Al₆NP₄As in P3m1, trigonal / GGA-PBEsol / Hill-averaged shear modulus G_H: 37.23 GPa / modulus of elasticity (Hill average): 98.20 GPa / elastic constant C11: 134.4 GPa / elastic constant C12: 75.34 GPa / elastic constant C13: 51.76 GPa
Co₂Al₂Ge in P3̄m1, trigonal / SevenNet-0 (machine-learned potential) / Hill-averaged shear modulus G_H: 48.86 GPa / modulus of elasticity (Hill average): 130.3 GPa / elastic constant C11: 194.5 GPa / elastic constant C12: 110.0 GPa / elastic constant C13: 85.23 GPa / elastic constant C33: 222.5 GPa
ordered Cd₀.₈Zn₀.₂Te in I4̄m2, tetragonal / PET-OMat-S+D3(BJ) (machine-learned potential) / Hill-averaged shear modulus G_H: 13.84 GPa / modulus of elasticity (Hill average): 37.33 GPa / elastic constant C11: 63.76 GPa / elastic constant C12: 23.12 GPa / elastic constant C13: 35.76 GPa / elastic constant C33: 53.19 GPa
KInSi in P6̄m2, hexagonal / PET-MAD-S 1.6 (machine-learned potential) / Hill-averaged shear modulus G_H: 22.62 GPa / modulus of elasticity (Hill average): 55.39 GPa / elastic constant C11: 95.83 GPa / elastic constant C12: 32.02 GPa / elastic constant C13: 2.24 GPa / elastic constant C33: 56.92 GPa
Sc₆In₄AlGa in I4/mmm, tetragonal / PET-MAD-S 1.6 (machine-learned potential) / Hill-averaged shear modulus G_H: 39.42 GPa / modulus of elasticity (Hill average): 96.93 GPa / maximum phonon frequency at Γ (simulation cell): 298.0 1/cm / alloy formation enthalpy from the P4/mmm parent compounds Sc₃In₂Al and Sc₃In₂Ga: 1.392 meV/atom / Poisson's ratio (Voigt–Reuss–Hill average): 0.230 / speed of sound (longitudinal, polycrystalline): 4.560 km/s
CaScS₂ in R3̄m, rhombohedral / PET-OMat-S (machine-learned potential) / Hill-averaged shear modulus G_H: 47.07 GPa / modulus of elasticity (Hill average): 116.8 GPa / elastic constant C11: 132.7 GPa / elastic constant C12: 37.60 GPa / elastic constant C13: 53.15 GPa / elastic constant C33: 124.1 GPa
Zn₃AsBr₂Cl in Pm, monoclinic / PET-OMAD-S (machine-learned potential) / Hill-averaged shear modulus G_H: 12.36 GPa / modulus of elasticity (Hill average): 31.30 GPa / maximum phonon frequency at Γ (simulation cell): 301.8 1/cm / alloy formation enthalpy from the Pm parent compounds Zn₃AsCl₃ and Zn₃AsBr₃: -4.438 meV/atom / Poisson's ratio (Voigt–Reuss–Hill average): 0.267 / speed of sound (longitudinal, polycrystalline): 3.066 km/s
GaGeSb in R3̄m, rhombohedral / MACE-MPA-0 (machine-learned potential) / Hill-averaged shear modulus G_H: 20.27 GPa / modulus of elasticity (Hill average): 53.39 GPa / elastic constant C11: 79.12 GPa / elastic constant C12: 34.85 GPa / elastic constant C13: 30.04 GPa / elastic constant C33: 90.36 GPa
PtAgCu₂ in Cmmm, orthorhombic / EAM (force field) (remark: doubtful: it relaxed to a cell whose proportions differ from the given one's by over 8%) / Hill-averaged shear modulus G_H: 44.86 GPa / modulus of elasticity (Hill average): 121.2 GPa / Poisson's ratio (Voigt–Reuss–Hill average): 0.351 / speed of sound (longitudinal, polycrystalline): 3.853 km/s / isotropic aggregate V_S: 1.845 km/s / Debye temperature (elastic): 259.1 K
In₃PO₇ in R3m, rhombohedral / GGA-PBEsol / Hill-averaged shear modulus G_H: 23.90 GPa / modulus of elasticity (Hill average): 66.98 GPa / elastic constant C11: 118.4 GPa / elastic constant C12: 91.23 GPa / elastic constant C13: 119.0 GPa
Zn₂PAt in I4̄2d, tetragonal / PET-MAD-S 1.6+D3(BJ) (machine-learned potential) / Hill-averaged shear modulus G_H: 19.93 GPa / modulus of elasticity (Hill average): 52.12 GPa / elastic constant C11: 60.80 GPa / elastic constant C12: 33.01 GPa / elastic constant C13: 38.28 GPa / elastic constant C33: 68.19 GPa
BaTiF₆ in Fm3̄m, cubic / GGA-PBEsol / Hill-averaged shear modulus G_H: 15.55 GPa / modulus of elasticity (Hill average): 41.85 GPa / elastic constant C11: 114.0 GPa / elastic constant C12: 10.69 GPa / elastic constant C44: 4.82 GPa
ordered Cd₀.₂₅Hg₀.₅Zn₀.₂₅S₀.₇₅Se₀.₂₅ in Pm, monoclinic / Stillinger-Weber (force field) / Hill-averaged shear modulus G_H: 28.58 GPa / modulus of elasticity (Hill average): 75.02 GPa / maximum phonon frequency at Γ (simulation cell): 415.2 1/cm / alloy formation enthalpy from the Pm parent compounds Cd₃ZnS₃Se and Hg₃ZnS₃Se: -0.791 meV/atom / Poisson's ratio (Voigt–Reuss–Hill average): 0.312 / speed of sound (longitudinal, polycrystalline): 4.039 km/s
ordered Mg₀.₅Cd₀.₅SiSb₂ in I4̄, tetragonal / PET-OMat-S (machine-learned potential) / Hill-averaged shear modulus G_H: 18.53 GPa / modulus of elasticity (Hill average): 48.50 GPa / elastic constant C11: 61.34 GPa / elastic constant C12: 33.62 GPa / elastic constant C13: 34.08 GPa / elastic constant C33: 53.96 GPa
ordered Cd₀.₇₅Zn₀.₂₅Se₀.₅Te₀.₅ in R3m, rhombohedral / GGA-PBEsol / Hill-averaged shear modulus G_H: 16.81 GPa / modulus of elasticity (Hill average): 45.17 GPa / elastic constant C11: 74.70 GPa / elastic constant C12: 36.17 GPa / elastic constant C13: 32.78 GPa
ordered AgZnAl₀.₅Ga₀.₅Se₃ in P1, triclinic / PET-MAD-S 1.6 (machine-learned potential) / Hill-averaged shear modulus G_H: 20.68 GPa / modulus of elasticity (Hill average): 55.18 GPa / Poisson's ratio (Voigt–Reuss–Hill average): 0.334 / speed of sound (longitudinal, polycrystalline): 3.967 km/s / isotropic aggregate V_S: 1.981 km/s / Debye temperature (elastic): 229.2 K
ordered Rb₂Se₀.₅Te₀.₅ in R3̄m, rhombohedral / PET-OMat-S+D3(BJ) (machine-learned potential) / Hill-averaged shear modulus G_H: 5.83 GPa / modulus of elasticity (Hill average): 15.35 GPa / elastic constant C11: 21.17 GPa / elastic constant C12: 9.97 GPa / elastic constant C13: 10.53 GPa / elastic constant C33: 21.16 GPa
MgScCuSn in F4̄3m, cubic / PET-OMAD-S (machine-learned potential) / Hill-averaged shear modulus G_H: 22.64 GPa / modulus of elasticity (Hill average): 61.40 GPa / elastic constant C11: 83.06 GPa / elastic constant C12: 64.90 GPa / elastic constant C44: 41.01 GPa / Poisson's ratio (Voigt–Reuss–Hill average): 0.356
Ba₃Sc₂ZrO₉ in P3̄m1, trigonal / MACE-MPA-0 (machine-learned potential) / Hill-averaged shear modulus G_H: 54.26 GPa / modulus of elasticity (Hill average): 141.8 GPa / elastic constant C11: 191.2 GPa / elastic constant C12: 82.80 GPa / elastic constant C13: 92.92 GPa / elastic constant C33: 179.4 GPa
ordered Al₀.₅Ga₁.₅O₃ in Cm, monoclinic / GGA-PBEsol / Hill-averaged shear modulus G_H: 77.83 GPa / modulus of elasticity (Hill average): 203.3 GPa / maximum phonon frequency at Γ (simulation cell): 757.5 1/cm / alloy formation enthalpy from the C2/m parent compounds Ga₂O₃ and Al₂O₃: 16.51 meV/atom / Poisson's ratio (Voigt–Reuss–Hill average): 0.306 / speed of sound (longitudinal, polycrystalline): 7.231 km/s
Fr₅HF₄ in I4/m, tetragonal / PET-MAD-S 1.6 (machine-learned potential) / Hill-averaged shear modulus G_H: 9.50 GPa / modulus of elasticity (Hill average): 25.00 GPa / elastic constant C11: 36.04 GPa / elastic constant C12: 15.47 GPa / elastic constant C13: 14.84 GPa / elastic constant C33: 42.07 GPa
MgHg3ZnTe5 in R3m / PET-OMat-S (machine-learned potential) / Hill-averaged shear modulus G_H: 14.61 GPa / modulus of elasticity (Hill average): 38.31 GPa / elastic constant C11: 56.49 GPa / elastic constant C12: 23.00 GPa / elastic constant C13: 20.99 GPa / elastic constant C33: 61.71 GPa
rock-salt LaAs in Fm-3m / PET-OMAD-S (machine-learned potential) / Hill-averaged shear modulus G_H: 17.24 GPa / modulus of elasticity (Hill average): 48.19 GPa / elastic constant C11: 160.6 GPa / elastic constant C12: 37.47 GPa / elastic constant C44: 4.50 GPa / maximum phonon frequency at Γ (simulation cell): 122.5 1/cm
Mg₂Cd₃ZnSe₆ in P4̄m2, tetragonal / PET-MAD-S 1.6 (machine-learned potential) / Hill-averaged shear modulus G_H: 18.57 GPa / modulus of elasticity (Hill average): 49.56 GPa / elastic constant C11: 79.40 GPa / elastic constant C12: 26.88 GPa / elastic constant C13: 42.90 GPa / elastic constant C33: 65.13 GPa
K₂LiTlI₄ in P2/m, monoclinic / PET-OMat-S (machine-learned potential) / Hill-averaged shear modulus G_H: 5.70 GPa / modulus of elasticity (Hill average): 14.53 GPa / Poisson's ratio (Voigt–Reuss–Hill average): 0.275 / speed of sound (longitudinal, polycrystalline): 2.151 km/s / isotropic aggregate V_S: 1.198 km/s / Debye temperature (elastic): 114.6 K
SrAlSnH in P3m1, trigonal / GGA-PBEsol / Hill-averaged shear modulus G_H: 33.85 GPa / modulus of elasticity (Hill average): 80.90 GPa / elastic constant C11: 119.7 GPa / elastic constant C12: 32.96 GPa / elastic constant C13: 20.17 GPa
TiNiGe in Pnma, orthorhombic / GGA-PBEsol / Hill-averaged shear modulus G_H: 91.06 GPa / modulus of elasticity (Hill average): 232.6 GPa / Poisson's ratio (Voigt–Reuss–Hill average): 0.277 / speed of sound (longitudinal, polycrystalline): 6.340 km/s / isotropic aggregate V_S: 3.522 km/s / Debye temperature (elastic): 490.3 K
RbRhSe₂ in R3m, rhombohedral / PET-OMAD-S (machine-learned potential) / Hill-averaged shear modulus G_H: 28.36 GPa / modulus of elasticity (Hill average): 73.14 GPa / elastic constant C11: 106.7 GPa / elastic constant C12: 43.60 GPa / elastic constant C13: 36.13 GPa / elastic constant C33: 82.49 GPa
Cs₂AgRhCl₆ in Fm3̄m, cubic / PET-MAD-S 1.6 (machine-learned potential) / Hill-averaged shear modulus G_H: 16.15 GPa / modulus of elasticity (Hill average): 41.90 GPa / elastic constant C11: 56.56 GPa / elastic constant C12: 23.42 GPa / elastic constant C44: 15.88 GPa / Poisson's ratio (Voigt–Reuss–Hill average): 0.297
TiAl3 in Pmmm / PET-OMAD-S (machine-learned potential) / Hill-averaged shear modulus G_H: 56.10 GPa / modulus of elasticity (Hill average): 140.7 GPa / Poisson's ratio (Voigt–Reuss–Hill average): 0.254 / speed of sound (longitudinal, polycrystalline): 7.107 km/s / isotropic aggregate V_S: 4.079 km/s / Debye temperature (elastic): 536.9 K [experiment: TiAl3 (I4/mmm): Poisson's ratio = 0.18; TiAl3 (tI8, I4/mmm): shear modulus = 93 GPa (polycrystal, average of single-crystal constants); TiAl3 (I4/mmm): Young's modulus = 215 GPa, Debye temperature = 681 K (single crystal, 295 K, from elastic constants, ultrasonic velocities)]
AlInGa4P2Sb4 in Cm / PET-OMat-S (machine-learned potential) / Hill-averaged shear modulus G_H: 27.22 GPa / modulus of elasticity (Hill average): 68.80 GPa / maximum phonon frequency at Γ (simulation cell): 325.9 1/cm / alloy formation enthalpy from the P3m1 parent compounds InGa₂PSb₂ and AlGa₂PSb₂: 0.757 meV/atom / Poisson's ratio (Voigt–Reuss–Hill average): 0.264 / Vickers hardness predicted by an empirical model: 4.111 GPa
ordered CuAl₀.₅Ga₀.₅O₂ in P6̄m2, hexagonal, 2 + 2 superlattice / GGA-PBEsol / Hill-averaged shear modulus G_H: 70.47 GPa / modulus of elasticity (Hill average): 186.3 GPa / Poisson's ratio (Voigt–Reuss–Hill average): 0.322 / speed of sound (longitudinal, polycrystalline): 6.840 km/s / isotropic aggregate V_S: 3.508 km/s / Debye temperature (elastic): 535.4 K